B2SbAs [P-4m2], Ge at the As position, x_Ge = 25% by PBE -> calculated largest energy gap near the Fermi level 0.708 eV, calculated electronic gap between occupied and empty levels 0.000 eV
VTi2HfO8 [Pm], neutral Hf-on-Ti antisite defect (site 2 of 2), 24-atom host supercell by r²SCAN -> calculated largest energy gap near the Fermi level 0.792 eV, calculated electronic gap between occupied and empty levels 0.621 eV
Zn2MgO3 [Cm] by HSE06 -> calculated largest energy gap near the Fermi level 3.108 eV, calculated electronic gap between occupied and empty levels 3.108 eV; vs expt.: Zn2MgO3 (alloy, P63mc): band gap 3.99 eV (film, optical transmission)
Ba2AlTaO6 [P4/mmm], neutral Ba vacancy, 40-atom cell by HSE06 (remark: doubtful) -> calculated largest energy gap near the Fermi level 1.525 eV, cell spin magnetic moment 2 Bohr magnetons
Zr3SiO8 [Cmmm], neutral O-site vacancy (next to 3 Zr), 24-atom host supercell by r²SCAN -> calculated largest energy gap near the Fermi level 1.408 eV, calculated electronic gap between occupied and empty levels 0.583 eV
CdI2-type MgI2, S at the I position, 1 out of 18 by HSEsol -> calculated largest energy gap near the Fermi level 3.230 eV, calculated electronic gap between occupied and empty levels 1.228 eV, cell spin magnetic moment 1 Bohr magnetons, largest single-site spin moment (m_max) 0.447 Bohr magnetons
PtSe2, S at the Se position in a sheet, 1 out of 24 by PBEsol -> calculated largest energy gap near the Fermi level 1.410 eV, calculated electronic gap between occupied and empty levels 1.410 eV
Sc2GaAlN4 [P3m1], neutral N interstitial, 32-atom cell by HSEsol (remark: doubtful) -> calculated largest energy gap near the Fermi level 1.334 eV